First-principles data

When ordered Hf<sub>0.5</sub>Ti<sub>0.5</sub>O<sub>2</sub> (#26) is calculated with SevenNet-0 (machine-learned potential) (remark: doubtful), the volume per atom is 19 Å^3/atom.
We ran vdW-DF-C09 on cubic perovskite MoBaO<sub>3</sub> (#221) and found that its volume per atom is 13 Å^3/atom.
Experiment gives ZrO2 (P42/nmc) a volume of 11.13 Å³/atom (diffraction). We ran PBEsol on tetragonal zirconium(IV) oxide and found that its volume per atom is 11 Å^3/atom.
We ran PBE on CaNaO2 (P4/mmm) and found that its volume per atom is 14 Å^3/atom.
When NbMoN2 (P-6m2) (at 2.5 GPa) is calculated with r2SCAN, the volume per atom is 10 Å^3/atom.
When Pb<sub>2</sub>Co<sub>2</sub>RuMn (#164) (-0.75% axial strain in the [1-100] direction) is calculated with PET-OMat-S (machine-learned potential), the volume per atom is 16 Å^3/atom.
When 1T-TiSSe (P3m1) is calculated with LDA, the volume per atom is 19 Å^3/atom.
When Zn4C3 (R-3m) is calculated with PBE, the volume per atom is 13 Å^3/atom.
We ran r²SCAN+rVV10 on Hf<sub>2</sub>S<sub>2</sub>SeTe (#156) and found that its volume per atom is 25 Å^3/atom.
When NiZrSi<sub>2</sub> (#123) is calculated with PBE, the volume per atom is 15 Å^3/atom.
We ran GFN1-xTB (tight binding) on ordered Ga<sub>0.75</sub>Al<sub>0.25</sub>P (#8) (biaxial ε<sub>∥</sub> = +3%, (001) plane) and found that its volume per atom is 23 Å^3/atom.
In the lab, unstrained Cu5Y (P6/mmm) shows a volume of 14.76 Å³/atom (diffraction). We ran PBEsol on CaCu5-type Cu<sub>5</sub>Y (#191) (biaxial ε<sub>∥</sub> = -1%, (0001) plane) and found that its volume per atom is 14 Å^3/atom.
We ran PBE on Ca<sub>3</sub>Zn<sub>6</sub>As<sub>3</sub>BiP<sub>2</sub> (#157) (-0.8% axial strain in the [11-20] direction) and found that its volume per atom is 22 Å^3/atom.
Measurements on MgB2 (P6/mmm) find a volume of 9.68 Å³/atom (diffraction). We ran PBEsol on AlB2-type magnesium diboride and found that its volume per atom is 9 Å^3/atom.
In experiments on AlPS4 (P222), the volume is 23.99 Å³/atom (diffraction). When AlPS4 (I-4) is calculated with TPSS, the volume per atom is 23 Å^3/atom.
When Pt<sub>2</sub>CoNi (#65) (biaxial ε<sub>∥</sub> = -2%, (010) plane) is calculated with EAM (force field), the volume per atom is 13 Å^3/atom.
When 4H-stannic sulfide (#186) is calculated with rev-vdW-DF2, the volume per atom is 23 Å^3/atom.
When Ni2GeSi (P21) (-2% biaxial strain in the (001) plane) is calculated with PET-OMat-S (machine-learned potential), the volume per atom is 12 Å^3/atom.
We ran PBEsol on SnPdCuAg (#216) and found that its volume per atom is 16 Å^3/atom.
In the lab, SiC (P63mc) shows a volume of 10.36 Å³/atom (6-layer polytype, diffraction). We ran rev-vdW-DF2 on 6H-carborundum and found that its volume per atom is 10 Å^3/atom.
Measurements on unstrained NaF (Fm-3m) find a volume of 12.44 Å³/atom (303 K, diffraction). When rock-salt sodium fluoride (#225) (biaxial ε<sub>∥</sub> = +1.5%, (111) plane) is calculated with LDA, the volume per atom is 11 Å^3/atom.
In experiments on Cr2BiAgO8 (I-4), the volume is 12.94 Å³/atom (diffraction). When Cr<sub>2</sub>BiAgO<sub>8</sub> (#82) is calculated with PBEsol, the volume per atom is 12 Å^3/atom.
We ran MACE-MPA-0 (machine-learned potential) on InMg<sub>6</sub>LiO<sub>8</sub> (#123) and found that its volume per atom is 10 Å^3/atom.
As measured, LuTaO4 (P2/c) has a volume of 11.92 Å³/atom (diffraction). When LuTaO<sub>4</sub> (lutetium orthotantalate) (#7) is calculated with r2SCAN, the volume per atom is 12 Å^3/atom.
We ran SevenNet-0 (machine-learned potential) on Co<sub>5</sub>Ir (#12) (+0.5% axial strain in the [100] direction) and found that its volume per atom is 11 Å^3/atom.
We ran PBE+U on BaSrTi2O6 (Pm) (at 4 GPa) (remark: doubtful) and found that its volume per atom is 12 Å^3/atom.
We ran EAM (force field) on Al<sub>2</sub>Mg (#65) and found that its volume per atom is 18 Å^3/atom.
In the lab, unstrained Fe2SiO4 (Fd-3m) shows a volume of 9.98 Å³/atom (296 K, diffraction). When iron(II) orthosilicate spinel (biaxial ε<sub>∥</sub> = -1.5%, (001) plane) is calculated with PET-OMat-S (machine-learned potential), the volume per atom is 10 Å^3/atom.
When Ti2AlN (P63/mmc) (-0.5% biaxial strain in the (10-10) plane) is calculated with SevenNet-0 (machine-learned potential), the volume per atom is 13 Å^3/atom.
When TiMo4Cr3N8 (P3m1) (-1.5% biaxial strain in the (0001) plane) is calculated with MACE-MPA-0 (machine-learned potential), the volume per atom is 9 Å^3/atom.
Measurements on unstrained ZrAl3 (I4/mmm) find a volume of 17.28 Å³/atom (diffraction). We ran EAM (force field) on D023 zirconium trialuminide (biaxial ε<sub>∥</sub> = +2%, (001) plane) and found that its volume per atom is 18 Å^3/atom.
We ran MACE-MPA-0 (machine-learned potential) on VTiO<sub>4</sub> (#7) (+1.5% axial strain in the [001] direction) and found that its volume per atom is 11 Å^3/atom.